cubic CsBiF6 (Fm-3m, No. 225) / r²SCAN / formation enthalpy -2.38 eV per atom
cubic Ba2VMoO6 (Fm-3m, No. 225) / r²SCAN / magnetic moment 0.00 μB per atom
orthorhombic NiMnSe2 (Pmma, No. 51) / r2SCAN+rVV10 / crystallographic density Dx 6.38 g/cc / atomization energy per atom 4.06 eV per atom
orthorhombic NbIr (Pmma, No. 51) / r²SCAN / formation enthalpy -0.58 eV per atom
monoclinic Mg2H(BH4)3 (Cc, No. 9) / DD-RSH-CAM / calculated Eg^dir − Eg (DD-RSH-CAM) 0.00 eV
hexagonal LuHfS2 (P63/mmc, No. 194) / PBE / mean atomic volume 18.4 A^3/atom
Ni3Sb2S2 (I213) / r²SCAN / formation enthalpy -0.33 eV per atom
Tm2WO6 (P312) / PBE / mean atomic volume 13.3 A^3/atom
tetragonal Rb2CaH4 (I4/mmm, No. 139) / r²SCAN / crystallographic density Dx 2.39 g/cc / decomposition energy ΔEd (compound minus competing phases) 4 meV/atom
orthorhombic Mn2FeOF5 (Pca21, No. 29) / r2SCAN+U / magnetic moment 0.00 μB per atom
rhombohedral NaInS2 (R-3m, No. 166) / r2SCAN+rVV10 / mean atomic volume 20.7 A^3/atom; vs measured: volume 20.76 Å³/atom (diffraction)
rhombohedral RbNaMn2N4 (R3, No. 146) / r²SCAN / formation enthalpy -0.26 eV per atom
monoclinic La2MnVO6 (P21/c, No. 14) / PBE / formation enthalpy -2.74 eV per atom
thortveitite-type In2Si2O7 / HSE06 / calculated smallest direct gap 4.82 eV / crystallographic density Dx 5.01 g/cc / decomposition energy ΔEd (compound minus competing phases) -12 meV/atom; vs measured: density 5112 kg/m³
elpasolite Cs2KAlF6 (Fm-3m) / r2SCAN0 / mean atomic volume 17.2 A^3/atom
cubic PaUIr2 (F-43m, No. 216) / r²SCAN / magnetic moment 0.26 μB per atom
Na2SrAsH (P4/mbm) / HSE06 / magnetic moment 0.00 μB per atom
orthorhombic LaScO3 (Pnma) / HSE06 / magnetic moment 0.00 μB per atom
orthorhombic MnZnGe2As4 (P2221, No. 17) / r²SCAN / magnetic moment 0.00 μB per atom
monoclinic HgAlCrF5 (C2/c, No. 15) / r2SCAN+U / maximum local magnetic moment 3.00 Bohr magnetons / magnetisation μ0M 0.00 T / magnetic energy difference ΔE = E_other − EFM (lowest-energy other order) -10.9 meV per magnetic atom
Rb2Pt3O8 (C2/m) / r2SCAN+rVV10 / formation enthalpy -0.92 eV per atom
rhombohedral Zr2Pt3Zn (R-3m, No. 166) / r²SCAN / maximum local magnetic moment 0.37 Bohr magnetons / magnetisation μ0M 0.12 T / magnitude of the spin polarisation P at the Fermi energy 16 % / magnetic energy difference ΔE = E_other − EFM (lowest-energy other order) 6 meV per magnetic atom
tetragonal LiIrSi (P4/nmm, No. 129) / r²SCAN / mean atomic volume 16.3 A^3/atom
orthorhombic ZnBe2MoN4 (Pmn21, No. 31) / r²SCAN / formation enthalpy -0.70 eV per atom
triclinic (PHClF)(PCl2F) (P1, No. 1) / r2SCAN+D4 / formation enthalpy -1.20 eV per atom
monoclinic Cu2Mn2GeS5 (C2, No. 5) / r²SCAN / crystallographic density Dx 4.03 g/cc / decomposition energy ΔEd (compound minus competing phases) 19 meV/atom / atomization energy per atom 3.97 eV per atom
trigonal SrZn2Sb2 (P-3m1, No. 164) / r2SCAN+rVV10 / mean atomic volume 26.8 A^3/atom; vs measured: volume 27.06 Å³/atom (diffraction)
tetragonal TaMoCl7 (P42/mmc, No. 131) / r2SCAN+rVV10 / magnetic moment 0.00 μB per atom
tetragonal RbCuSe2 (P4/mbm, No. 127) / r²SCAN / formation enthalpy -0.68 eV per atom
monoclinic NaIO4 (P2/c, No. 13) / r²SCAN / mean atomic volume 13.1 A^3/atom; vs measured: NaIO4 (I41/a): volume 14.18 Å³/atom (diffraction)
orthorhombic NaV2F6 (Pmn21, No. 31) / r2SCAN+U / calculated smallest direct gap 0.24 eV
cubic Ba2CrUO6 (Fm-3m, No. 225) / r2SCAN+U / maximum local magnetic moment 2.44 Bohr magnetons / magnetisation μ0M 0.00 T / magnetic energy difference ΔE = E_other − EFM (lowest-energy other order) -8 meV per magnetic atom